Ruddlesden-Popper MnO4Sr2(001) surface, slab thickness = 12.5 Å | DFT-PBE (remark: not the ground state) | average nearest-neighbor distance ⟨dNN⟩: 2.111 angstrom | vertical distance between the film's topmost and bottommost nuclei: 10.17 angstrom | minimum nearest-neighbour distance: 1.918 angstrom
fluorite-type lanthanum dihydride(110) surface [Fm-3m, No. 225], slab thickness = 9.9 Å | DFT (LDA) | work function φ: 2.12 eV
CrB4 (chromium tetraboride) [Immm, No. 71] | r2SCAN+rVV10 | cell volume per atom: 7.3 A^3/atom [experiment: volume = 7.45 Å³/atom (diffraction)]
As3Ge5 [Pm-3m, No. 221], neutral Ge monovacancy (next to 6 Ge), 32-site supercell | DFT-PBEsol | mean density of states in a window of roughly ±0.4 eV centred on EF: 0.444 states/eV per atom
MgZnSe2 [P3m1], (11-20) surface, 8.2 Å film | HSE06@PBE | calculated electronic band gap: 3.38 eV
rocksalt zirconium carbide [Fm-3m, No. 225] | DFT-PBE | mean density of states in a window of roughly ±0.4 eV centred on EF: 0.154 states/eV per atom
Al2CoFe [Fm-3m, No. 225] | DFT-PBE | cell volume per atom: 11.7 A^3/atom
PdRu [P4/mmm, No. 123] | LAK | cell volume per atom: 15.1 A^3/atom
Pt2S2SeTe [Cm, No. 8] | DFT-PBE | mean density of states in a window of roughly ±0.2 eV centred on EF: 0.223 states/eV per atom
GaHf2(101) surface [I4/mcm, No. 140], slab thickness = 4.2 Å | DFT-PBE | E_surf: 1.77 J/m²
AgPb3 [Fm-3m, No. 225] | EAM (force field) | cell volume per atom: 27.0 A^3/atom
rocksalt hafnium carbide, neutral native Hf interstitial, 32-atom supercell, Hf-rich conditions | DFT (r2SCAN) | defect formation enthalpy ΔHf: 10.49 eV